DFT-PBEsol run on intermetallic TiWMo2Co12 [P-6m2] finished: average volume per atom = 11.0 Å³ per atom
DFT-PBEsol run on intermetallic Hf3TaTi4 [P4/mmm], in the Hf3TaMn4 lattice finished: calculated VBM–CBM gap = 0.00 eV
rVV10 run on C4H7BrINS2 [Cc], 12 GPa (remark: without LO-TO splitting) finished: ω_max(Γ) = 3169 1/cm
DFT-HSE06 run on Mg3Nb2S8 (magnesium niobium sulfide) [C2/m] finished: average volume per atom = 22.0 Å³ per atom
DFT-r2SCAN run on BaPtSi3 (barium platinum silicide) [I4mm], -4.5% (001) biaxial strain finished: near-Fermi-level density of states (DOS, window half-width ≈ 0.2 eV) = 0.271 states/eV per atom, ΔE vs. the undeformed cell = 51.13 meV atom⁻¹, average in-plane stress (σ_xx + σ_yy)/2 (tensile > 0) = -9.599 GPa
HSE06+D3 run on CuCN [R3m] (remark: doubtful: it relaxed to a cell whose proportions differ from the given one's by over 8%) finished: electron effective mass m* = 0.64 m0
DFT-PBEsol run on Pb2SnTiO6 [Fm-3m] finished: minimum optical phonon frequency ω_min at the Γ point (imaginary modes negative) = -139.9 1/cm
PBEsol+D3(BJ) run on C4HP5 [P2_1/c] (remark: doubtful: it includes the strain energy of another functional's geometry) finished: enthalpy of formation = 0.79 eV per atom
DFT-HSE06 run on Li4In2Al2Se3S5 [P1], +1% (100) biaxial strain, out-of-plane dimension fixed finished: calculated VBM–CBM gap = 3.57 eV
DFT-PBEsol run on Li2MgCoN2 (lithium magnesium cobalt nitride) [R3m] (remark: not the ground state) finished: magnetic moment = 0.35 μ_B/atom
SCAN run on cubic perovskite samarium nickelate, initialized in the P4/mmm phase finished: near-Fermi-level density of states (DOS, window half-width ≈ 0.2 eV) = 1.333 states/eV per atom, spin polarization near the Fermi level = 99.86 %, largest local magnetic moment (spin contribution) = 5.061 Bohr magnetons, energy difference ΔE with respect to the Pm-3m phase = 0.00 meV atom⁻¹
HSE12 run on NiAs-type niobium monosulfide, ε_[1-100] = +3%, uniaxial finished: calculated VBM–CBM gap = 0.00 eV
DFT-r2SCAN run on chalcopyrite BeCN2 finished: average volume per atom = 6.1 Å³ per atom
DFT-HSE06 run on KYHfTiO6 [F-43m], at 2 GPa finished: calculated lowest direct band-gap energy E_dir = 3.831 eV, direction-averaged hole mass m_h (harmonic mean) = 1.133 m0
DFT-PBEsol run on Heusler MnCo2Ge, -1% (111) biaxial strain finished: average volume per atom = 11.1 Å³ per atom
DFT-HSE06 run on Zn4SeSTe2 [Ama2] finished: average volume per atom = 25.0 Å³ per atom
SCAN+rVV10 run on intermetallic BaCa2Al2Ga2 [R-3m] finished: near-Fermi-level density of states (DOS, window half-width ≈ 0.2 eV) = 0.493 states/eV per atom
BEEF-vdW run on intermetallic Pt5NiZn4 [P4/mmm] finished: near-Fermi-level density of states (DOS, window half-width ≈ 0.2 eV) = 0.580 states/eV per atom, largest local magnetic moment (spin contribution) = 0.733 Bohr magnetons
SevenNet-0 (machine-learned potential) run on lanthanum scandate [P2/c] finished: average volume per atom = 13.9 Å³ per atom; vs experimental value: LaScO3 (Pnma): volume 13.31 Å³/atom (diffraction)
mBEEF run on RuWO4 [I41md] finished: direction-averaged hole mass m_h (harmonic mean) = 0.950 m0
MACE-MPA-0 (machine-learned potential) run on intermetallic Nb3TaRu4 [P4/mmm] finished: minimum optical phonon frequency ω_min at the Γ point (imaginary modes negative) = 31.70 1/cm
HSE12s run on Ba2TiSnS6 [P4mm], -0.8% biaxial strain in the (001) plane finished: calculated VBM–CBM gap = 0.56 eV
DFT-PBEsol run on gadolinium fluoride [P6_3/m] (remark: doubtful) finished: largest local magnetic moment (spin contribution) = 6.827 Bohr magnetons
PET-OMat-S (machine-learned potential) run on Sn3Si4Ge7 [R3m], R3m-type order, 29% pairs of dissimilar atoms finished: enthalpy of formation = 0.09 eV per atom